First-principles data

PBEsol+D3(BJ) run on magnesium orthogermanate (Mg₂GeO₄) (P-3m1) (remark: doubtful: it includes the strain energy of another functional's geometry) finished: ΔH_f = -2.39 eV per atom
GAM run on Au1 Cs5 O2 Te1 (P4/mmm) finished: atomic volume = 42.4 Å^3/atom
MACE-MPA-0 (machine-learned potential) run on TaVNi2Al2 (P-4m2) finished: isotropic shear modulus μ (Hill approximation) = 51.47 GPa, VRH Young's modulus = 137.6 GPa, C11 = 211.3 GPa, C12 = 113.7 GPa, C13 = 98.04 GPa, C33 = 225.6 GPa
MACE-MPA-0 (machine-learned potential) run on N2 O3 Sc4 (C2/m) finished: lowest zone-center optical phonon frequency (negative if imaginary) = 141.6 cm^-1
MACE-MPA-0 (machine-learned potential) run on Ag1 Au1 Ni4 Pd2 Sn4 (Immm) finished: bulk modulus B = 96 GPa
TM run on Ca3SeSiC2 (Cmmm) finished: atomic volume = 24.8 Å^3/atom
DFT (PBEsol) run on TaWMo4 (P-3m1) finished: C33 = 419.0 GPa, C44 = 140.8 GPa, ħω_p (directional average) = 7.582 eV, ħω_p,ab = 7.428 eV, Drude plasma energy ħω_p along the c axis = 7.882 eV, direction-averaged ρλ = 7.678 10⁻¹⁶ Ω m²
rVV10 run on Cl4 Ga1 Se1 Ta1 (C2), -1% axial strain in the [100] direction finished: lowest zone-center optical phonon frequency (negative if imaginary) = 28.08 cm^-1
DFT (r2SCAN) run on magnesium telluride (MgTe) (Fm-3m) (remark: doubtful) finished: average electronic part of the relative permittivity = 7.504, n_∞ (orientational average) = 2.739
MS2 run on N2 Sr1 Ti1 (R-3m) (remark: doubtful: the gap is so narrow that the bands may be crossed or inverted) finished: calculated E_gap = 0.02 eV; vs measured: N2 Sr1 Ti1 (P4/nmm): band gap = 1.63 eV (polycrystal, optical absorption edge)
hybrid DFT (HSE06) run on BaLa2Zn2 (Cmmm) finished: elastic-constant Debye temperature T_D = 146.0 K
r2SCAN-L run on Cr1 N1 Ti2 (R-3m) finished: total magnetic moment per atom = 0.43 μB per atom
G0W0+BSE run on As1 F1 O1 (Pna2₁) finished: binding energy of the lowest Q = 0 exciton = 1.433 eV, spectral position of the lowest-energy bright exciton = 5.259 eV, refractive index n at 589 nm with electron-hole interaction = 1.768
GW (G₀W₀@HSE06) run on Br1 H1 I1 Y1 (P6₃mc) finished: calculated E_gap = 5.18 eV
DFT (r2SCAN) run on Nb5Mo (Cmmm) finished: ρ_calc = 8.838 g/cm^3, ⟨d_NN⟩ = 2.806 Å, a = 4.615 Å, length of lattice vector b = 13.95 Å, lattice constant c = 3.271 Å, d_avg (Nb site to first-shell neighbours) = 2.941 Å
DFT (PBEsol) run on ordered Ba₂ZnAs₁.₅P₀.₅ (Cm) finished: bulk modulus B = 43 GPa
DFT (PBEsol) run on ordered Mg₀.₂Zn₀.₈Se₀.₈Te₀.₂ (Imm2) finished: CBM effective mass = 0.10 mₑ
revTPSS run on Sn3Pb5 (P-43m) finished: DOS near E_F (about ±0.4 eV) = 0.228 states/eV per atom, mixing enthalpy (reference states: Sn and Pb, both in space group Fd-3m) = 34.98 meV atom⁻¹
PET-OMat-S (machine-learned potential) run on Mg4NiTl (I422) finished: isotropic shear modulus μ (Hill approximation) = 16.47 GPa, VRH Young's modulus = 44.78 GPa, C11 = 63.65 GPa, C12 = 54.30 GPa, C13 = 30.99 GPa, C33 = 121.7 GPa
HSE06+D3(BJ) run on Po1 S2 (P-1) finished: atomic volume = 25.0 Å^3/atom
DD-RSH-CAM run on Rb2MgSiS4 (I-42m) finished: calculated lowest direct bandgap = 5.810 eV
SCAN+rVV10 run on Mg2 O3 Zn1 (I4/mmm), under an applied pressure of 8 GPa finished: atomic volume = 9.0 Å^3/atom
DFT (r2SCAN) run on CaGeTe2 (C2/m) finished: atomic volume = 29.9 Å^3/atom
DFT (PBEsol) run on Ir2P2TeS (P21) finished: longitudinal sound speed in the polycrystalline material = 5.784 km s⁻¹, v_t (polycrystal) = 3.340 km s⁻¹, elastic-constant Debye temperature T_D = 432.1 K